First-principles data

formula	space group	case	method	remark	result	expt.
GaCuSeTe	I2₁2₁2₁	biaxial ε_∥ = +0.8%, (100) plane	PBEsol0	-	theoretical band gap 1.6 eV	GaCuSeTe (I-42d): band gap 1.5 eV (film, optical transmittance and reflectance)
ordered Sc₀.₂₅In₀.₂₅Al₀.₅N	P4̄m2	under 5 GPa	r²SCAN	without LO-TO splitting	top zone-centre optical mode 780 cm⁻¹	-